Simulation summary

CuMoO4 (space group P21/c); r2SCAN+U; maximum local magnetic moment 0.73 μB; net magnetization 0.00 T; energy gain of the FM state over the most stable alternative spin configuration -3 meV per magnetic atom
Co₃Mn (space group Cmcm); r2SCAN meta-GGA; maximum local magnetic moment 3.37 μB; net magnetization 2.30 T; absolute value of the spin polarization at EF 52 %; energy gain of the FM state over the most stable alternative spin configuration 166 meV per magnetic atom; vs experiment: Co0.75Mn0.25 (alloy, Fm-3m): ordered moment 0.6 μB (for Co, average moment), saturation moment per atom 0.5 μB (magnetisation)
Ga₇Mo₂Zn (space group R3̄m); r2SCAN meta-GGA (remark: the magnetic order is undecided); maximum local magnetic moment 0.08 μB; net magnetization 0.03 T; absolute value of the spin polarization at EF 16 %; energy gain of the FM state over the most stable alternative spin configuration 2 meV per magnetic atom
LaCr3O6 (space group Pnma); r2SCAN+U; maximum local magnetic moment 2.44 μB; net magnetization 0.00 T; energy gain of the FM state over the most stable alternative spin configuration -29 meV per magnetic atom
Mg₂MnPd₃Te₃ (space group Imm2); r2SCAN meta-GGA (remark: the magnetic order is undecided); maximum local magnetic moment 4.36 μB; net magnetization 0.00 T; absolute value of the spin polarization at EF 0.00 %; energy gain of the FM state over the most stable alternative spin configuration -3 meV per magnetic atom
RhO2 (space group P42/mnm); r2SCAN meta-GGA (remark: the magnetic order is undecided); maximum local magnetic moment 0.33 μB; net magnetization 0.27 T; absolute value of the spin polarization at EF 22 %; energy gain of the FM state over the most stable alternative spin configuration 1 meV per magnetic atom
GaV(BO3)2 (space group R-3); r2SCAN meta-GGA; maximum local magnetic moment 1.58 μB; net magnetization 0.27 T; energy gain of the FM state over the most stable alternative spin configuration 1 meV per magnetic atom
AsCoLi (space group P4/nmm); r2SCAN meta-GGA; maximum local magnetic moment 0.84 μB; net magnetization 0.00 T; absolute value of the spin polarization at EF 0.00 %; energy gain of the FM state over the most stable alternative spin configuration -16 meV per magnetic atom